First-principles data

[r²SCAN] Nb5NiGe3 (space group P63/mcm): V/N = 16.0 Å³/atom
[r2SCANh] Sr5PtSe4 (space group R-3m): V/N = 30.4 Å³/atom
[r²SCAN] Ca2AgN (space group R-3m): V/N = 20.7 Å³/atom
[r²SCAN] CsCu2VSe4 (space group Ama2): V/N = 26.9 Å³/atom
[r2SCAN+rVV10] Pb21CoV7O32(PO4)6 (space group R3): V/N = 14.2 Å³/atom
[r²SCAN] SrSi8As3 (space group C2/m): V/N = 22.8 Å³/atom
[r²SCAN] Ba5Tl3O (space group P4/nmm): V/N = 37.1 Å³/atom
[HSE06+D3] MgSnS2 (space group Cmc21): V/N = 23.3 Å³/atom
[r²SCAN] V2O5 (vanadium(V) oxide) (space group P4/nmm): V/N = 12.8 Å³/atom; vs measured: V2O5 (Pmmn): volume 12.80 Å³/atom (292 K, diffraction)
[r²SCAN] Cu3Be8Si (space group P3m1): V/N = 9.0 Å³/atom
[r2SCAN+rVV10] KInSe2 (space group I4/mcm): V/N = 27.9 Å³/atom; vs measured: KInSe2 (C2/c): volume 31.17 Å³/atom (diffraction)
[GGA-PBEsol] Mo2BC (molybdenum borocarbide) (space group Cmcm): V/N = 10.2 Å³/atom